Simulation summary

Compound	Symmetry	measured	Functional	Remark	Result
BaO8V3	P21/m, monoclinic	-	Boltzmann equation in r2SCAN	without scattering by spins	anisotropy factor κ_lat(max)/κ_lat(min) at T = 300 K from the BTE with the r2SCAN meta-GGA 2.34; minimum over directions of the lattice thermal conductivity κ_l at 300 K from r2SCAN Boltzmann transport 0.90 W m⁻¹ K⁻¹; directionally averaged lattice contribution to the thermal conductivity at 300 K (DFT, r2SCAN) 1.43 W m⁻¹ K⁻¹
CuIn2PS2	I-4m2, tetragonal	-	Boltzmann equation in r2SCAN+rVV10	-	anisotropy factor κ_lat(max)/κ_lat(min) at T = 300 K from the BTE with the r2SCAN meta-GGA 1.54; minimum over directions of the lattice thermal conductivity κ_l at 300 K from r2SCAN Boltzmann transport 6.46 W m⁻¹ K⁻¹; mean fractional phonon linewidth ⟨Γ/ω⟩ at T = 300 K from vdW-corrected r²SCAN 1.6 %; isotropic average of the lattice thermal conductivity tensor at 300 K (Boltzmann transport, r2SCAN meta-GGA) 8.76 W m⁻¹ K⁻¹
Co4ZnGa11	P2/m	-	Boltzmann equation in r2SCAN	without scattering by electrons; metallic, and in good metals electrons carry most of the heat; the lattice part leaves out scattering by electrons, so may be too high	anisotropy factor κ_lat(max)/κ_lat(min) at T = 300 K from the BTE with the r2SCAN meta-GGA 1.48; minimum over directions of the lattice thermal conductivity κ_l at 300 K from r2SCAN Boltzmann transport 1.73 W m⁻¹ K⁻¹; directionally averaged lattice contribution to the thermal conductivity at 300 K (DFT, r2SCAN) 2.22 W m⁻¹ K⁻¹
EuMnSbF	P4/nmm	-	Boltzmann equation in r2SCAN	without scattering by spins	anisotropy factor κ_lat(max)/κ_lat(min) at T = 300 K from the BTE with the r2SCAN meta-GGA 1.40; minimum over directions of the lattice thermal conductivity κ_l at 300 K from r2SCAN Boltzmann transport 2.96 W m⁻¹ K⁻¹; isotropic average of the lattice thermal conductivity tensor at 300 K (Boltzmann transport, r2SCAN meta-GGA) 3.75 W m⁻¹ K⁻¹
BaCuLaO5Sm	Cmmm, orthorhombic	-	Boltzmann equation in r2SCAN+rVV10	without scattering by spins	anisotropy factor κ_lat(max)/κ_lat(min) at T = 300 K from the BTE with the r2SCAN meta-GGA 1.25; minimum over directions of the lattice thermal conductivity κ_l at 300 K from r2SCAN Boltzmann transport 3.22 W m⁻¹ K⁻¹; isotropic average of the lattice thermal conductivity tensor at 300 K (Boltzmann transport, r2SCAN meta-GGA) 3.58 W m⁻¹ K⁻¹
O6Pd3Sr	Cmmm, orthorhombic	-	Boltzmann equation in r2SCAN	without scattering by electrons	anisotropy factor κ_lat(max)/κ_lat(min) at T = 300 K from the BTE with the r2SCAN meta-GGA 1.10; minimum over directions of the lattice thermal conductivity κ_l at 300 K from r2SCAN Boltzmann transport 33.54 W m⁻¹ K⁻¹; isotropic average of the lattice thermal conductivity tensor at 300 K (Boltzmann transport, r2SCAN meta-GGA) 35.33 W m⁻¹ K⁻¹
GdScO3	Pnma	thermal conductivity 3.5 W/(m K) (350 K, 3-omega)	Boltzmann equation in r2SCAN	without scattering by spins	anisotropy factor κ_lat(max)/κ_lat(min) at T = 300 K from the BTE with the r2SCAN meta-GGA 1.17; minimum over directions of the lattice thermal conductivity κ_l at 300 K from r2SCAN Boltzmann transport 3.78 W m⁻¹ K⁻¹; isotropic average of the lattice thermal conductivity tensor at 300 K (Boltzmann transport, r2SCAN meta-GGA) 4.11 W m⁻¹ K⁻¹
CdMg5S6	C2/m, monoclinic	-	Boltzmann equation in r2SCAN	-	anisotropy factor κ_lat(max)/κ_lat(min) at T = 300 K from the BTE with the r2SCAN meta-GGA 1.14; minimum over directions of the lattice thermal conductivity κ_l at 300 K from r2SCAN Boltzmann transport 4.18 W m⁻¹ K⁻¹; mean relative phonon linewidth at 300 K (BTE, r2SCAN) 2.39 %; isotropic average of the lattice thermal conductivity tensor at 300 K (Boltzmann transport, r2SCAN meta-GGA) 4.42 W m⁻¹ K⁻¹; isotropically averaged lattice contribution to the thermal conductivity for a crystallite size of 20 nm at 300 K (DFT, r2SCAN) 2.46 W m⁻¹ K⁻¹
Mg6Se5S	C2/m	-	Boltzmann equation in r2SCAN	-	anisotropy factor κ_lat(max)/κ_lat(min) at T = 300 K from the BTE with the r2SCAN meta-GGA 1.22; lattice thermal conductivity along the least conductive direction at 300 K (r2SCAN) 4.69 W m⁻¹ K⁻¹; mean relative phonon linewidth at 300 K (BTE, r2SCAN) 3.18 %; isotropic average of the lattice thermal conductivity tensor at 300 K (Boltzmann transport, r2SCAN meta-GGA) 5.13 W m⁻¹ K⁻¹
YCrTeO6	P-31c	-	Boltzmann equation in r2SCAN	without scattering by spins	anisotropy factor κ_lat(max)/κ_lat(min) at T = 300 K from the BTE with the r2SCAN meta-GGA 1.46; minimum over directions of the lattice thermal conductivity κ_l at 300 K from r2SCAN Boltzmann transport 9.51 W m⁻¹ K⁻¹; isotropic average of the lattice thermal conductivity tensor at 300 K (Boltzmann transport, r2SCAN meta-GGA) 12.45 W m⁻¹ K⁻¹
Mn5O8	C2/m, monoclinic	-	Boltzmann equation in r2SCAN+rVV10	without scattering by spins	anisotropy factor κ_lat(max)/κ_lat(min) at T = 300 K from the BTE with the r2SCAN meta-GGA 1.69; minimum over directions of the lattice thermal conductivity κ_l at 300 K from r2SCAN Boltzmann transport 9.14 W m⁻¹ K⁻¹; isotropic average of the lattice thermal conductivity tensor at 300 K (Boltzmann transport, r2SCAN meta-GGA) 13.08 W m⁻¹ K⁻¹; orientationally averaged lattice contribution to the thermal conductivity for a crystallite size of 20 nm at 300 K (vdW-corrected r2SCAN) 4.72 W m⁻¹ K⁻¹
GeHg2P4Pb	I-4, tetragonal	-	Boltzmann equation in r2SCAN	without scattering by electrons; metallic, and in good metals electrons carry most of the heat; the lattice part leaves out scattering by electrons, so may be too high	anisotropy factor κ_lat(max)/κ_lat(min) at T = 300 K from the BTE with the r2SCAN meta-GGA 1.07; minimum over directions of the lattice thermal conductivity κ_l at 300 K from r2SCAN Boltzmann transport 1.67 W m⁻¹ K⁻¹; directionally averaged lattice contribution to the thermal conductivity at 300 K (DFT, r2SCAN) 1.75 W m⁻¹ K⁻¹